Calculated properties

When chalcopyrite CaGeN$_{2}$ is calculated with r2SCANh (remark: without LO-TO splitting), the ω$_{max}$(Γ) is 806 cm^-1.

We ran r²SCAN on stannite Cu2ZnSiTe4 in I-42m (remark: without LO-TO splitting) and found that its ω$_{max}$(Γ) is 347 cm^-1.

We ran r2SCAN+rVV10 on Na$_{2}$Zr(OH)$_{6}$ in R$\bar{3}$, no. 148 (remark: without LO-TO splitting) and found that its ω$_{max}$(Γ) is 3773 cm^-1.

When strontium metaniobate in Pnma, no. 62 is calculated with r2SCANh (remark: without LO-TO splitting), the ω$_{max}$(Γ) is 897 cm^-1.

We ran r2SCANh on Cs2Ti5O11 in C2/m (remark: without LO-TO splitting) and found that its ω$_{max}$(Γ) is 943 cm^-1.

When PbNi(BO$_{3}$)$_{2}$ in R$\bar{3}$, no. 148 is calculated with r2SCAN+U (remark: without LO-TO splitting), the ω$_{max}$(Γ) is 1232 cm^-1.

When Co2Ge3O8 in Pmn21 is calculated with r²SCAN (remark: without LO-TO splitting), the ω$_{max}$(Γ) is 738 cm^-1.

When ordered AlSb$_{0.5}$P$_{0.5}$ in I$\bar{4}$2d, no. 122 is calculated with r2SCANh (remark: without LO-TO splitting), the ω$_{max}$(Γ) is 422 cm^-1.

We ran r²SCAN on CsSbS$_{2}$ in P2$_{1}$/c, no. 14 (remark: without LO-TO splitting) and found that its ω$_{max}$(Γ) is 381 cm^-1.

When CaGe4O9 in C2 is calculated with r²SCAN (remark: without LO-TO splitting), the ω$_{max}$(Γ) is 890 cm^-1.

When calcium scandium oxide in Pnma, no. 62 is calculated with r²SCAN (remark: without LO-TO splitting), the ω$_{max}$(Γ) is 692 cm^-1.

We ran r2SCANh on RbNbS$_{5}$ in P2$_{1}$/c, no. 14 (remark: without LO-TO splitting) and found that its ω$_{max}$(Γ) is 539 cm^-1.

We ran r2SCAN+rVV10 on RbCrSnS$_{4}$ in Pm, no. 6 (remark: without LO-TO splitting) and found that its ω$_{max}$(Γ) is 356 cm^-1.

When Ag$_{2}$InBSe$_{4}$ in I$\bar{4}$, no. 82 is calculated with r2SCANh (remark: without LO-TO splitting), the ω$_{max}$(Γ) is 544 cm^-1.

When BT4 in Pmmn, no. 59 is calculated with r2SCANh (remark: without LO-TO splitting), the ω$_{max}$(Γ) is 900 cm^-1. As measured, it has a highest zone-centre phonon of 847 cm⁻¹ (polycrystal, 295 K, Raman).

We ran r2SCANh on rubidium hexatitanate in C2/m, no. 12 (remark: without LO-TO splitting) and found that its ω$_{max}$(Γ) is 921 cm^-1.

When chalcopyrite CuBSe$_{2}$ in I$\bar{4}$2d, no. 122 is calculated with r²SCAN (remark: without LO-TO splitting), the ω$_{max}$(Γ) is 579 cm^-1.

We ran r2SCAN+rVV10 on ordered Mg$_{0.5}$Zn$_{0.5}$S in Pna2$_{1}$, no. 33 (remark: without LO-TO splitting) and found that its ω$_{max}$(Γ) is 369 cm^-1.

We ran r2SCANh on Ba$_{2}$SrTeO$_{6}$ in R$\bar{3}$, no. 148 (remark: without LO-TO splitting) and found that its ω$_{max}$(Γ) is 745 cm^-1.

When LiMnVF$_{6}$ in P321, no. 150 is calculated with r2SCAN+U (remark: without LO-TO splitting), the ω$_{max}$(Γ) is 587 cm^-1.

We ran r2SCAN+D4 on Cd(OH)2 in P-3m1 (remark: without LO-TO splitting) and found that its ω$_{max}$(Γ) is 3773 cm^-1. When it is measured, the highest zone-centre phonon is 3607 cm⁻¹ (powder, infrared absorption).

We ran r2SCANh on chalcopyrite CdSiAs2 in I-42d (remark: without LO-TO splitting) and found that its ω$_{max}$(Γ) is 394 cm^-1.

When MnGaGeO5 in #58 is calculated with r2SCAN+U (remark: without LO-TO splitting), the ω$_{max}$(Γ) is 907 cm^-1.

We ran r2SCAN0 on cubic scandium sesquioxide in Ia$\bar{3}$, no. 206 (remark: without LO-TO splitting) and found that its ω$_{max}$(Γ) is 691 cm^-1. When it is measured, the highest zone-centre phonon is 669 cm⁻¹ (powder, Raman).